First-principles data

crystal & symmetry & system & functional & remark & result & lab value \\
\hline
CuCo & P3̄m1, No. 164 & (101̄0) surface plane, thickness t = 6.5 Å & DFT (PBE) & - & N(E) within ~0.2 eV of E_F 0.766 states/eV per atom; spin polarisation of the electronic states near the Fermi level -60.16 %; highest spin magnetic moment among all atomic sites 1.745 μB & - \\
rocksalt PbS & Fm3̄m, No. 225 & (001) surface plane, thickness t = 17.5 Å & DFT-LDA & - & surface energy 0.31 J/m² & - \\
Ga2TeS2 & P1 & - & DFT-LDA & - & electron band mass 0.20 mₑ & - \\
NiCoFe & I4mm, No. 107 & (100) surface plane, thickness t = 4.9 Å & DFT (PBEsol) & - & N(E) within ~0.2 eV of E_F 1.209 states/eV per atom; spin polarisation of the electronic states near the Fermi level -69.38 %; highest spin magnetic moment among all atomic sites 2.789 μB & - \\
Ga₄Ca & C2/m, No. 12 & - & revTPSS & - & N(E) within ~0.4 eV of E_F 0.233 states/eV per atom & - \\
In2AsSb & P-4m2 & Al substituting for In, 1 in 16 & PBEsol0 & - & calculated max. energy gap near E_F 0.972 eV; calculated E_LUMO − E_HOMO 0.972 eV & InAs0.50Sb0.50 (alloy, zinc blende, F-43m): band gap = 0.11 eV (film, 5 K, magneto-infrared transmission) \\
AlIn₂Sb₂As & Imm2, No. 44 & (100) surface plane, thickness t = 4.4 Å & r²SCAN+D3(BJ) & - & calculated band gap E_g 1.53 eV & - \\
MoMn & Cmmm & - & DFT (PBEsol) & - & E_form 0.12 eV per atom & - \\
Ni₃Co & I4/mmm, No. 139 & (100) surface plane, thickness t = 3.5 Å & PET-OMat-S (machine-learned potential) & - & surface energy 2.39 J/m² & - \\
ordered AgBr₀.₇₅Cl₀.₂₅ & Pm3̄m, No. 221 & - & DFT (PBE) & - & crystal density 6.059 g/cm³; mean nearest-neighbor separation 2.893 Å; unit-cell parameter a 5.785 Å; mean Br–neighbor distance (6 nearest neighbors) 2.893 Å; mean Cl–neighbor distance (6 nearest neighbors) 2.893 Å & - \\
Al2PSb & R3m & (11-20) surface, 10.3 Å film & r²SCAN+D3(BJ) & - & calculated min. direct gap 1.211 eV & - \\
In2SiGeO7 & Imma & - & PBE+D3(BJ) & - & electron band mass 0.22 mₑ & - \\
ordered Sn₂Si₀.₅Ge₀.₅C₂ & I4̄, No. 82 & - & DFT (PBE) & - & crystal density 6.105 g/cm³; mean nearest-neighbor separation 2.115 Å; unit-cell parameter a 8.118 Å; cell parameter along the c axis 5.148 Å; mean Si–neighbor distance (3 nearest neighbors) 1.944 Å; mean Sn–neighbor distance (3 nearest neighbors) 2.250 Å & - \\
hcp Co & P6₃/mmc, No. 194 & - & DFT (PBEsol) & - & unit-cell parameter a 2.458 Å; cell parameter along the c axis 3.967 Å & a = 2.507, c = 4.069 Å (hexagonal) \\
Hg₂MgTe₃ & I4̄m2, No. 119 & - & HSE06@PBE & - & calculated min. direct gap 0.839 eV & - \\
AlScMgO₄ & R3m, No. 160 & lead on the aluminum site, 1-in-4 replacement & DFT (PBE) & - & substitution energy 7.35 eV & - \\
SnTiS₂Se₂ & C2/m, No. 12 & free-standing 2D crystal, layer number N = 1 & PBE+D3(BJ) & - & E_vac − E_F 5.84 eV & - \\
fcc Ru & - & (111) surface plane, thickness t = 8.7 Å & MACE-MPA-0 (machine-learned potential) & - & surface energy 2.27 J/m² & - \\
ordered In₀.₈Al₀.₂P₀.₂As₀.₈ & R3m, No. 160 & (112̄0) surface plane, thickness t = 8.6 Å & r2SCAN meta-GGA & doubtful: it includes the strain energy of another functional's geometry & surface energy 0.61 J/m² & - \\
BiAgBa & P6₃/mmc, No. 194 & potassium on the barium site, 1-in-8 replacement & r²SCAN+D4 & - & substitution energy 1.67 eV & - \\
Al₅W & P6₃22, No. 182 & (101̄0) surface plane, thickness t = 4.3 Å & revPBE & doubtful: it includes the strain energy of another functional's geometry & surface energy 1.94 J/m² & - \\
TiH₂ & - & (111) thin film, thickness ~10 Å, F replacing the outermost H atoms & DFT (PBE) & - & E_vac − E_F 4.04 eV & - \\
Au₃AsS₃ & R3c, No. 161 & antimony on the arsenic site, 1-in-4 replacement & DFT (PBEsol) & - & unit-cell parameter a 10.54 Å; cell parameter along the c axis 9.067 Å; mean dopant-site bond length (CN = 3) 2.555 Å; change in average atomic volume 0.863 % & - \\
ordered InSe₀.₅S₀.₅ & - & antimony on the selenium site in a sheet, -1.2% in-plane biaxial strain, 25% Sb doping & DFT (PBEsol) & - & thickness between the outermost atoms 5.810 Å; mean dopant-site bond length (CN = 3) 2.834 Å; relative change in area per atom 0.000 % & - \\
ordered ZnSe₀.₄Te₀.₆ & R3m, No. 160 & - & DFT (PBEsol) & - & Debye temperature Θ_D from the average sound velocity 239.4 K & - \\
Pt₂Th & Fd3̄m, No. 227 & - & DFT-LDA & - & N(E) within ~0.4 eV of E_F 0.780 states/eV per atom & - \\
Hf3ZrSe8 & C2/m & sheet, 1 layer & r²SCAN+D3(BJ) & - & energy of cleavage 0.34 J/m² & - \\
NiCoSi₄ & P4/mmm, No. 123 & (101) surface plane, thickness t = 6.2 Å & DFT (PBEsol) & - & E_vac − E_F 5.04 eV & - \\
ordered Sn₀.₅Si₀.₃Ge₀.₂ & R3m, No. 160 & - & PET-OMat-S (machine-learned potential) & - & bulk modulus 45 GPa & - \\
hexagonal-diamond Ge & P6₃/mmc, No. 194 & (101̄0) surface plane, 10.4-Å-thick slab passivated with hydrogen & HSE06 hybrid DFT & - & calculated band gap E_g 1.35 eV & - \\
Al₄RuOs & C2/m, No. 12 & - & DFT (PBE) & doubtful: the gap is so narrow that the bands may be crossed or inverted & calculated min. direct gap 0.420 eV & - \\
Fe₇Nb₅Ta & R3m, No. 160 & - & SevenNet-l3i5 (machine-learned potential) & - & mean atomic volume 14.2 A^3/atom & - \\